Computed values

With HSE06, we obtain for TiMnGaC [P6$_3$mc] (remark: doubtful) a largest spin moment on one atom of 2.673 μB.
Calculations on ScPtGaAl [Cmc2$_1$] with optB88-vdW (remark: doubtful: it includes the strain energy of another functional's geometry) yield an energy of formation of -0.94 eV/atom.
With rVV10, we obtain for Ge$_\text{P}$ in H$_3$Sn$_2$PCO$_3$Cl$_2$ [P$\bar{1}$] (1/4 substitution) a lattice constant a of 4.668 Å, a lattice constant b of 6.223 Å, a lattice constant c of 13.61 Å, a mean distance from the doped site to its 3 nearest neighbours of 1.816 Å and a change in volume per atom of 1.030 %.
With HSE06, we obtain for the (110) YAlC surface [Cmcm] (slab thickness = 6.5 Å) a calculated band gap of 0.00 eV.
Calculations on the (101) V$_3$Fe$_2$ surface [P4/mmm] (slab thickness = 11.2 Å) with r2SCAN (remark: doubtful) yield a mean distance to the nearest neighbour of 2.494 Å, a distance between the film's outermost nuclei of 10.79 Å and a shortest distance between two atoms of 2.382 Å.
With HSE06, we obtain for a neutral Ga interstitial in Pd6Ga8Al [R-3] (30-atom cell) a density of states within about 0.4 eV of the Fermi level of 0.215 states/eV per atom.
Calculations on the (110) LiPdH surface [P4/mmm] (slab thickness = 9.7 Å) with PBEsol yield a density of states within about 0.2 eV of the Fermi level of 0.181 states/eV per atom.
With r2SCAN, we obtain for the (100) TlSe-type InGaTe$_2$ surface (slab thickness = 12.4 Å) an ionization energy of 5.22 eV.
With MACE-MPA-0+D3(BJ) (machine-learned potential), we obtain for neutral V$_\text{O}$ (site 2 of 4) in Na$_4$TiO$_4$ [P$\bar{1}$] (36-site supercell, all Δμ = 0 relative to the elemental phases) a defect formation energy of 6.37 eV.
With LDA, we obtain for Pb$_\text{Bi}$ (site 1 of 2) in rhombohedral BaBiO$_3$ (1/6 substitution) (remark: doubtful: it includes the strain energy of another functional's geometry) a substitution energy of 0.41 eV.
Calculations on HfNi$_2$As$_2$ [P$\bar{3}$m1] with MACE-MPA-0 (machine-learned potential) yield a bulk modulus of 139 GPa.
With PBEsol, we obtain for the (010) surface of Sc2Ni2Si [C2/c] (5.0 Å film) a density of states within about 0.2 eV of the Fermi level of 0.830 states/eV per atom.
With TM, we obtain for Ga$_\text{Pb}$ (site 2 of 3) in Pb$_4$SSe$_3$ [Imm2] (1/16 substitution) (remark: doubtful: it includes the strain energy of another functional's geometry) a substitution energy of 0.97 eV.
Calculations on neutral F$_\text{i}$ in VF$_3$ [Pm$\bar{3}$m] (fluorine-rich, 32 atoms/cell) with r2SCAN (remark: doubtful) yield a defect formation energy of -0.13 eV.
Calculations on neutral As$_\text{Pd}$ (10-fold site) in Ca$_2$Pd$_6$As$_3$ [P31m] (33-site supercell, all Δμ = 0 relative to the elemental phases) with PET-OMat-S (machine-learned potential) yield a defect formation energy of 0.34 eV.
With r2SCAN+rVV10, we obtain for Zr$_2$CoNi [P2$_1$/m] an energy of formation of -0.34 eV/atom.
With r2SCAN, we obtain for the (001) surface of NbCuSn [Pnma] (11.8 Å film) a mean distance to the nearest neighbour of 2.607 Å, a distance between the film's outermost nuclei of 9.893 Å and a shortest distance between two atoms of 2.497 Å.
Calculations on neutral V$_\text{B}$ (site 3 of 3) in Ta$_3$W$_3$B$_4$ [C2] (30-atom supercell) with r2SCAN yield a density of states within about 0.4 eV of the Fermi level of 0.291 states/eV per atom.
Experiment gives undoped ZnTe (F-43m) a band gap of 2.26 eV (bulk). With LDA, we obtain for Cd substituting for Zn in ZnTe [P6422] (1 in 12) a calculated widest gap near the Fermi level of 0.501 eV and a calculated gap between filled and empty levels of 0.501 eV.
Calculations on Ru$_{12}$Al$_2$Ga [I4/m] with HSE06 yield a density of states within about 0.4 eV of the Fermi level of 0.823 states/eV per atom.
Calculations on Hg$_\text{Sb}$ in SnSb$_2$Te$_4$ [R$\bar{3}$m] (1/8 substitution) with rMS-RPBEl (remark: doubtful: it includes the strain energy of another functional's geometry) yield a substitution energy of 0.28 eV.
Calculations on CaSn$_2$Bi$_2$ [Cmcm] with HSE06 (remark: doubtful) yield a density of states within about 0.2 eV of the Fermi level of 0.301 states/eV per atom.
Calculations on the (100) GaAl$_4$AsSb$_4$ surface [Imm2] (slab thickness = 8.6 Å) with PBEsol yield an ionization energy of 4.93 eV.
With HSEsol, we obtain for L12 VPd$_3$ a net moment of 0.48 μB/atom.
Calculations on Cs$_4$CuAg$_3$O$_4$ [Fmm2] with vdW-DF3-opt1 yield an energy of mixing from CsAgO and CsCuO in the I4/mmm structure of -0.162 meV/atom.
Calculations on Pb_Ca in antiperovskite Ca3NTl (substitution level 1/24) with PBEsol yield a density of states within about 0.4 eV of the Fermi level of 0.670 states/eV per atom.
With mBEEF, we obtain for a sheet of TaWS3Te [Cm] (2 layers) a calculated band gap of 0.00 eV.
With HSE06, we obtain for neutral V$_\text{O}$ (site 1 of 3) in βII-Li$_2$MnSiO$_4$ (32-atom supercell) a largest shift of a host atom of 0.261 Å.
Calculations on Ir$_\text{Co}$ (next to 2 B) in Co$_{21}$Ga$_2$B$_6$ [Fm$\bar{3}$m] (1/21 substitution) with PBEsol yield a density of states within about 0.4 eV of the Fermi level of 1.182 states/eV per atom, a spin polarisation near the Fermi level of -34.49 % and a largest spin moment on one atom of 1.458 μB.
With MS0, we obtain for Ti$_2$WRu [P4/mmm] a calculated band gap of 0.00 eV.
Measurements on Co (fcc, Fm-3m) find a work function of 5 eV. Calculations on the (111) Co surface [Fm$\bar{3}$m] (slab thickness = 6.0 Å) with PBEsol yield a work function of 5.16 eV.
Experimentally, undoped YNbO4 (monoclinic fergusonite, C2/c) has a band gap of 4.56 eV (powder, 300 K, diffuse reflectance). Calculations on In substituting for Nb in fergusonite YNbO4 [C2/c] (1 in 4) with DSH (remark: doubtful) yield a calculated widest gap near the Fermi level of 3.739 eV.